Simulation summary

[DFT-r2SCAN] Ga2SnO4 (Ama2): low-frequency dielectric constant = 15.0
[DFT-r2SCAN] cubic zirconium oxysulfide: low-frequency dielectric constant = 16.9
[r²SCAN+U and HSE06] La3VO6 (Cmc21): low-frequency dielectric constant = 19.8
[DFT-r2SCAN] ZnSbF7 (Imma): low-frequency dielectric constant = 5.2
[DFT-r2SCAN] Na6O(SO4)2 (Fm-3m): low-frequency dielectric constant = 4.9
[DFT-r2SCAN] ScVO2(SeO3)2 (P2_1/c): low-frequency dielectric constant = 12.3
[DFT-r2SCAN] monoclinic bismuth titanate: low-frequency dielectric constant = 83.9; vs measured: Bi4Ti3O12 (phase not stated): static permittivity = 112 (298 K, at 1 kHz)
[DFT-r2SCAN] CaC2-type strontium dicarbide: low-frequency dielectric constant = 9.0
[r²SCAN+U and HSE06] CaZnFe(AsO4)2(O2) (P-1): low-frequency dielectric constant = 13.4
[DFT-r2SCAN] Hf3GeO8 (I-42m): low-frequency dielectric constant = 22.2
[DFT-r2SCAN] orthorhombic strontium cerate: low-frequency dielectric constant = 27.4
[r²SCAN and HSE06] CuTaO3F (P-1): low-frequency dielectric constant = 10.3
[r²SCAN and r²SCAN+rVV10] PtTe2F (C2/m): low-frequency dielectric constant = 23.8
[DFT-r2SCAN] Sr2Ge (distrontium germanide) (Fm-3m): low-frequency dielectric constant = 16.2
[DFT-r2SCAN] Ge2ON2 (Cmc2_1): low-frequency dielectric constant = 7.1
[r²SCAN+U and HSE06] La2NiGaO6 (P2_1/c): low-frequency dielectric constant = 25.2
[r²SCAN and r²SCAN+rVV10] BaPdS2 (Cmcm): low-frequency dielectric constant = 20.3
[r²SCAN and r²SCAN+rVV10] AlTe (aluminum monotelluride) (R3m): low-frequency dielectric constant = 8.6
[DFT-r2SCAN] Ba5Ga6O14 (Cmc2_1): low-frequency dielectric constant = 10.2
[r²SCAN+U and HSE06] K2Co3V2O8(OH)2 (C2/m): low-frequency dielectric constant = 8.2
[DFT-r2SCAN] Sr2BiInO6 (P2_1/c): low-frequency dielectric constant = 17.1
[DFT-r2SCAN] RbBF4 (rubidium tetrafluoroborate) (Pnma): low-frequency dielectric constant = 4.9
[r²SCAN and HSE06] SrGd2O4 (Fd-3m): low-frequency dielectric constant = 14.9
[r²SCAN+U and HSE06] CoFeO(PO4) (Pnma): low-frequency dielectric constant = 10.4
[DFT-r2SCAN] chalcopyrite copper aluminum sulfide: low-frequency dielectric constant = 7.9; vs measured: static permittivity = 7.78 (average over crystal directions)
[r²SCAN+U and PBEsol+U] Sr4Fe4O11 (Cmmm): low-frequency dielectric constant = 32.0
[r²SCAN and r²SCAN+rVV10] W2MoSe6 (P-6m2): low-frequency dielectric constant = 11.7
[DFT-r2SCAN] CaTi2O5 (Pmmn): low-frequency dielectric constant = 11.8
[r²SCAN and r²SCAN+rVV10] YBiS3 (P2_1/m): low-frequency dielectric constant = 17.9
[r²SCAN and PBEsol+U] YZr4O9 (P1): low-frequency dielectric constant = 26.0
[r²SCAN and r²SCAN+rVV10] CH3LiO3 (Pna21): low-frequency dielectric constant = 3.9
[DFT-r2SCAN] LiZn(CO3)(OH) (Pmn2_1): low-frequency dielectric constant = 5.8